Computed values

With HSE06 hybrid DFT, we obtain for AgZnAsO4 in No. 82 a calculated electronic band gap of 2.79 eV.
Calculations on ramsdellite titanium dioxide in No. 62 with HISS yield a calculated electronic band gap of 4.90 eV. In the lab, TiO2 (phase not stated) shows a band gap of 3.2 eV.
With HSE06 hybrid DFT, we obtain for GaGeS in No. 12 a calculated electronic band gap of 0.39 eV.
With r²SCAN+SOC, we obtain for Ta2Al in No. 69 (keeping the Mo2Al lattice) a calculated electronic band gap of 0.00 eV. Measurements on unstrained Ta2Al (P42/mnm) find a band gap of 0 eV (metallic, no gap).
With HLE17, we obtain for Nb2W3Mo4 in P-3m1 a calculated electronic band gap of 0.00 eV.
Calculations on SrPt4O8 in R-3m (on the lattice of SrNi4O8) with DFT (PBEsol) yield a calculated electronic band gap of 0.00 eV.
Calculations on PbGaAlSe4 in No. 125 with RS-DDH yield a calculated electronic band gap of 1.89 eV.
Calculations on TaMoAuPt in No. 47 with rev-vdW-DF2 yield a calculated electronic band gap of 0.00 eV.
With HSE06 hybrid DFT, we obtain for chalcopyrite magnesium silicon arsenide in No. 122 a calculated electronic band gap of 1.84 eV. Experiment gives it a band gap of 1.83 eV.
Calculations on RuPdZnGa in No. 216 with r²SCAN+rVV10 yield a calculated electronic band gap of 0.00 eV.
With DD-r²SCANH, we obtain for lead tetrachloride in No. 15 a calculated electronic band gap of 4.31 eV.
With HSE06 hybrid DFT, we obtain for ordered Mg0.75Zn0.25S0.75Te0.25 in No. 6 a calculated electronic band gap of 2.90 eV.
Calculations on LaAuCu4 in No. 216 with r²SCAN+SOC yield a calculated electronic band gap of 0.00 eV.
Calculations on K2Li4LaAcAs4 in No. 12 (biaxial ε_∥ = -0.5%, (001) plane) with HISS+SOC yield a calculated electronic band gap of 1.59 eV.
With r2SCAN meta-GGA, we obtain for Zr5TaIr2 in No. 115 (keeping the Ti5TaIr2 lattice) a calculated electronic band gap of 0.00 eV.
Calculations on Sr2Fe2OS2F2 in No. 139 with HSE12 (remark: doubtful) yield a calculated electronic band gap of 2.54 eV.
With MS-PBEl, we obtain for FePtRhGe in No. 216 a calculated electronic band gap of 0.00 eV.
Calculations on indium arsenate in No. 63 with DD-PBE0 yield a calculated electronic band gap of 4.75 eV.
With HSE06 hybrid DFT, we obtain for Ag2HgSnS2Se2 in No. 42 a calculated electronic band gap of 0.63 eV.
Calculations on rock-salt ZrC in Fm-3m (-2% uniaxial strain along [111]) with HSEsol yield a calculated electronic band gap of 0.00 eV.
With HSE06+D3(BJ), we obtain for HfNb2Te6 in P-31m a calculated electronic band gap of 0.00 eV.
With HSE06 hybrid DFT, we obtain for Li2Zn in No. 63 a calculated electronic band gap of 0.00 eV.
With HISS, we obtain for InSn2 in No. 12 a calculated electronic band gap of 0.00 eV.
With r2SCAN meta-GGA, we obtain for GaAlBP3 in No. 156 (biaxial ε_∥ = +0.75%, (0001) plane) a calculated electronic band gap of 1.31 eV.